We ran rev-vdW-DF2 on GeZnSe2 (P4mm) (at 6 GPa) and found that its V/N is 20.0 Å3/atom. In experiments on Li3PO4 (Pmn21), the formation enthalpy is -2096 kJ/mol (powder, 298.15 K, evaluated thermochemical data). When β-Li3PO4 is calculated with RPBE, the formation energy is -2.24 eV per atom. When FeLaO3 (Pm-3m) (in the unit cell of LaAlO3) is calculated with DFT-PBE, the mean distance to the closest neighbouring atom is 2.068 angstrom and the mean Fe-site bond distance (CN = 6) is 1.910 angstrom. When CuNi (Cmmm) is calculated with DFT-PBEsol, the V/N is 10.8 Å3/atom. When hexagonal GaP ((0001) biaxial strain, ε = -0.5%) is calculated with GFN1-xTB (tight binding), the E(ε) − E(0) is 0.573 meV atom⁻¹ and the ⟨σ∥⟩ (tension positive) is -0.820 GPa. When MoSSe (P-6m2) (at a pressure of 1 GPa) is calculated with PBE+D3(BJ), the V/N is 18.1 Å3/atom. When HfGeSi4N8 (Pm) is calculated with DFT-PBEsol, the formation energy is -0.99 eV per atom. When Al2GaP3 (Cm) (+4.5% uniaxial strain parallel to [001]) is calculated with GFN1-xTB (tight binding), the E(ε) − E(0) is 16.94 meV atom⁻¹ and the axial stress under uniaxial loading (tensile positive) is 5.391 GPa. When SrSbSe3 (R-3) is calculated with PBE+D3(BJ), the hole conductivity effective mass (directional harmonic mean) is 1.215 m0. In experiments on ZnCu2SiTe4 (I-42m), the band gap is 1.47 eV (stannite, 300 K, direct). When stannite ZnCu2SiTe4 is calculated with r2SCAN+D3(BJ), the computed minimum direct band gap is 0.598 eV. When FeGa3 (P42/mnm) (+1.5% biaxial strain in the (001) plane) is calculated with PET-MAD-S 1.6+D3(BJ) (machine-learned potential), the E(ε) − E(0) is 3.623 meV atom⁻¹ and the ⟨σ∥⟩ (tension positive) is 2.527 GPa. When HgCd2SeTe2 (I-4m2) is calculated with revPBE+D3(BJ) (remark: without LO-TO splitting), the highest-frequency Γ mode without LO–TO splitting is 176 cm^-1. When L12 PtNi3 (Pm-3m) is calculated with DFT-PBE, the DOS near EF (about ±0.2 eV) is 1.622 states/eV per atom, the electron spin polarization in an energy window around EF is -70.59 %, the G_Hill is 91.09 GPa, the polycrystalline Young's modulus (Hill) is 237.9 GPa, the second-order elastic constant C11 is 281.9 GPa and the second-order elastic constant C12 is 165.0 GPa. Measurements on AuNiSn2 (P-3m1) find a = 4.124, c = 5.292 Å (single crystal, X-ray diffraction). When AuNiSn2 (P-3m1) is calculated with DFT-PBE, the ρ is 10.14 g/cm3, the mean distance to the closest neighbouring atom is 2.664 angstrom, the a is 4.163 angstrom, the lattice parameter c is 5.379 angstrom and the mean Au-site bond distance (CN = 8) is 2.821 angstrom. When Sb2PCl (P3m1) is calculated with PW91 (remark: doubtful), the DOS near EF (about ±0.4 eV) is 0.355 states/eV per atom. When W2Mo5N7 (P-6m2) (+2% biaxial strain in the (0001) plane) is calculated with DFT-PBEsol, the computed energy band gap is 0.00 eV. When ordered In0.4Ga0.6As (R3m) is calculated with SevenNet-l3i5 (machine-learned potential), the formation energy is -0.28 eV per atom. We ran rVV10 on SnGeSSe (Pm) ((001) biaxial strain, ε = +1.5%) and found that its hole conductivity effective mass (directional harmonic mean) is 0.375 m0, its E(ε) − E(0) is 2.555 meV atom⁻¹ and its ⟨σ∥⟩ (tension positive) is 1.044 GPa. We ran DFT-r2SCAN on Ba3Ti2SnO9 (Cmmm) (at 5 GPa) and found that its longest Ba bond length in the first coordination shell is 2.875 angstrom and its volume change is -2.694 %. When BiTlCs2Br6 (P4/mmm) (P4/mmm configuration, 33% heteroatomic pairs) is calculated with PET-OMAD-S (machine-learned potential), the V/N is 40.5 Å3/atom. When NiAs-type PtSn (P63/mmc) is calculated with DFT-r2SCAN, the lowest optical phonon frequency at Γ (imaginary shown as negative) is 74.51 cm^-1. When gamma-TiH (P42/mmc) is calculated with DFT-PBEsol, the V/N is 9.7 Å3/atom. Experiment gives ZrOS (phase not stated) at ambient pressure a density of 4.87 g/cm³. When ZrOS (P-4m2) (at 10 GPa) is calculated with DFT-PBEsol, the ρ is 5.038 g/cm3, the mean distance to the closest neighbouring atom is 2.240 angstrom, the minimum first-shell distance around Zr is 2.152 angstrom, the longest Zr bond length in the first coordination shell is 2.328 angstrom and the volume change is -19.17 %. We ran DFT-r2SCAN on half-Heusler PtTiGe ((111) biaxial strain, ε = -1%) (remark: without LO-TO splitting) and found that its highest-frequency Γ mode without LO–TO splitting is 256 cm^-1. When BiSbSe3 (Cc) ((100) biaxial strain, ε = -1%) is calculated with DFT-PBE, the effective mass of electrons is 0.24 m0. When CrMg2B6 (P6/mmm) is calculated with DFT-PBEsol, the formation energy is -0.21 eV per atom. In experiments on HgTe (F-43m), the volume is 33.50 Å³/atom (diffraction). We ran DFT-PBEsol on HgTe (P63mc) and found that its V/N is 34.6 Å3/atom. We ran PBE0@PBE on K2SbNbO6 (Pmm2) ((100) biaxial strain, ε = -3%) and found that its computed energy band gap is 3.67 eV. We ran vdW-DF-cx on ordered Sn0.5Ge2.5V2 (Imm2) and found that its DOS near EF (about ±0.2 eV) is 0.754 states/eV per atom. When RuBiO3 (P4mm) is calculated with DFT-r2SCAN, the DOS near EF (about ±0.4 eV) is 0.474 states/eV per atom. We ran SevenNet-l3i5 (machine-learned potential) on Sn2Ag2Ni3Au (Pmm2) and found that its G_Hill is 22.33 GPa, its polycrystalline Young's modulus (Hill) is 63.27 GPa, its Poisson's ratio (Hill) is 0.417, its longitudinal sound speed in the polycrystalline material is 3.819 km s⁻¹, its S-wave velocity of the polycrystalline material is 1.442 km s⁻¹ and its Debye temperature from elastic wave velocities is 193.4 K. We ran DFT-r2SCAN on a sheet of PtSSe and found that its mean distance to the closest neighbouring atom is 2.441 angstrom, its vertical distance between the top and bottom atoms is 2.562 angstrom, its a is 3.620 angstrom and its mean Pt-site bond distance (CN = 6) is 2.452 angstrom.